Computed values

At the DFT-r2SCAN level, fluorite-type AuAl2 (-1% strain applied along the [111] axis) shows a volume of 18.0 A^3/atom. As measured, unstrained AuAl2 (Fm-3m) has a volume of 18.00 Å³/atom (diffraction). According to DFT-PBEsol, ordered Cd0.5Mg0.5Te (P3m1) (+0.8% biaxial strain parallel to (0001)) has an out-of-plane strain ε_⊥ for the (0001) orientation of -0.673 %. According to HSE06@PBE, CdZn3Se3Te (Cm) (-2.4% uniaxial strain along [010]) has a calculated minimum vertical band gap of 1.063 eV. According to DFT-PBE, InAlPAs (P3m1) has a volume of 24.9 A^3/atom. According to SevenNet-l3i5 (machine-learned potential), ThOs2B2 (Fddd) (+1.5% biaxial strain in the (010) plane, other dimensions held) has a strain-induced change in total energy of 9.816 meV per atom and an avg. in-plane stress (+ = tension) of 6.613 GPa. According to DFT-PBEsol, Pt2SiGe (Pmc21) (+0.75% uniaxial strain along [100]) has a mean density of states in a window of roughly ±0.2 eV centred on E_F of 0.232 states/eV per atom. At the MACE-MPA-0 (machine-learned potential) level, the sodium scandium telluride NaScTe2 (I4/mcm) (remark: doubtful: the cell is unstable against strain in DFT) shows an elastic tensor component C11 of -4.69 GPa, an elastic tensor component C12 of 45.10 GPa, an elastic tensor component C13 of 6.26 GPa, an elastic tensor component C33 of 76.58 GPa and an elastic tensor component C44 of -8.46 GPa. According to DFT-PBE, ordered Ge0.5Si0.5O2 (I-4) (-1% strain applied along the [100] axis) has a volume of 15.8 A^3/atom. At the DFT-PBEsol level, monoclinic GaAlO3 (+1.6% strain applied along the [100] axis) (remark: doubtful) shows a directional harmonic mean hole mass ⟨1/m_h*⟩⁻¹ of 4.354 m₀. According to rigid-ion Morse (force field), ordered Ge0.25Si0.75O2 (C2) has a volume of 14.5 A^3/atom. According to DFT (LDA), SnSiGe2 (P3m1) has a N(E_F) of 0.090 states/eV per atom. At the SevenNet-l3i5 (machine-learned potential) level, the indium gallium aluminum oxide In2GaAlO6 (R3) shows a volume of 11.2 A^3/atom. At the DFT (LDA) level, ordered W0.5Mo0.5Te2 (P-6m2) shows a conduction-band effective mass of 0.46 m₀. According to DFT-PBE, the potassium manganese phosphide KMnP (P4/nmm) (-3% biaxial strain parallel to (001)) (remark: not the ground state) has a total magnetic moment per atom of 0.53 μ_B/atom. At the revPBE level, LuGa3O6 (Cm) shows a conduction-band effective mass of 0.31 m₀. According to DFT (LDA), Ge4TeS3Se4 (P3m1) has a mean density of states in a window of roughly ±0.4 eV centred on E_F of 0.296 states/eV per atom.